Computed values

When Y3Si5 on Si, 3/3 Ge in plane 1, doped to 2.5 × 10²⁰ cm⁻³ is calculated with DFT (PBEsol), the W_sep is 2.88 J m-2. We ran DFT (PBEsol) on Ni₄As₃Se₂ [R3m] and found that its V/N is 15.4 Å^3/atom. We ran r2SCAN+D4 on Al₂TeSe [P2₁/m] and found that its volumetric mass density is 3.78 g/cm3 and its energy relative to competing phases is 40 meV per atom. We ran r2SCAN meta-GGA on ThNCl [P4/nmm] and found that its volumetric mass density is 7.98 g/cm3, its energy relative to competing phases is -318 meV per atom and its cohesive energy is 6.45 eV per atom. We ran DFT (PBEsol) on In2PSb on GaSb at +1.2% strain, cation first and found that its unsigned barrier strain is 0.212 %. When Li₃TaS₄ [I4̄2m] is calculated with HSE06 hybrid DFT, the calculated minimum direct energy gap is 3.51 eV. We ran r2SCAN meta-GGA on PbZnF₆ [R3̄] and found that its V/N is 13.8 Å^3/atom. Experimentally, it has a volume of 13.86 Å³/atom (diffraction). We ran r2SCAN+rVV10 on CsBS₂ [C2/c] and found that its V/N is 25.4 Å^3/atom. When AgScP₂S₆ [P3̄1c] is calculated with HSE06+D3, the V/N is 20.2 Å^3/atom. When AgScP2S6 (P-31c) is measured, the volume is 21.28 Å³/atom (diffraction). When Li₂SnTe₃ [C2/m] is calculated with r2SCAN+rVV10, the calculated energy band gap is 0.00 eV. When IrCu₈ [P3̄1m] is calculated with r2SCAN meta-GGA, the calculated energy band gap is 0.00 eV. We ran RPBE on hexagonal ZrRuP(112̄1) (remark: on the ZrP side of (11−21), nearest to Ru) and found that its RPBE energy barrier for dissociative chemisorption of N₂(g) is 0.43 eV, its DFT-RPBE N₂ dissociation barrier relative to the adsorbed molecule is 0.74 eV and its RPBE transition-state energy for N₂ dissociation is 0.43 eV.